Simulation summary

We ran SevenNet-0 (machine-learned potential) on monoclinic HfO₄Si in P2, No. 3 and found that its formation energy from the elements is -3.1 eV/atom. Experimentally, HfO4Si (I41/amd) has a formation enthalpy of -3.542 eV/atom (powder, 298 K, drop solution calorimetry).
When rhombohedral GeSn in R3̄m, No. 166 is calculated with r2SCAN meta-GGA (remark: doubtful: it includes the strain energy of another functional's geometry), the formation energy from the elements is 0.0 eV/atom.
We ran optB88-vdW on a nanosheet of BiSb₂ScSn₂Te₈ and found that its formation energy from the elements is -0.4 eV/atom.
We ran MACE-MPA-0 (machine-learned potential) on InAl5 in C2/m and found that its formation energy from the elements is 0.1 eV/atom.
When tetragonal AsC₄La₄P₃Zn₈ in I4mm, No. 107 is calculated with DFT (PBE), the formation energy from the elements is -0.2 eV/atom.
We ran SCAN on Hg3PbS4 in Pm-3m (remark: doubtful: it includes the strain energy of another functional's geometry) and found that its formation energy from the elements is -0.1 eV/atom.
When hexagonal NV in P6₃mc, No. 186 is calculated with DFT (PBEsol) (remark: doubtful), the formation energy from the elements is -1.0 eV/atom. Experiment gives NV (Fm-3m) a formation enthalpy of -52 kcal/mol (298 K).
When trigonal Br₂Cd₃Cl₆Zn in P3m1, No. 156 is calculated with PET-MAD-S 1.6+D3(BJ) (machine-learned potential), the formation energy from the elements is -1.4 eV/atom.
When tetragonal BaSi₂ in I4₁/amd, No. 141 is calculated with optB88-vdW (remark: doubtful: it includes the strain energy of another functional's geometry), the formation energy from the elements is -0.3 eV/atom. In the lab, BaSi2 (Pnma) shows a formation enthalpy of -36.6 kcal/mol (298 K).
We ran PET-OMAD-S+D3(BJ) (machine-learned potential) on Hg3Zn3Te2SSe3 in P31m and found that its formation energy from the elements is -0.3 eV/atom.
We ran PET-MAD-S 1.6 (machine-learned potential) on trigonal Al₃GaIn₂P₆ in P31m, No. 157 and found that its formation energy from the elements is -0.6 eV/atom.
When cubic Si₇Sn in P4̄3m, No. 215 is calculated with DFT (PBE), the formation energy from the elements is 0.1 eV/atom.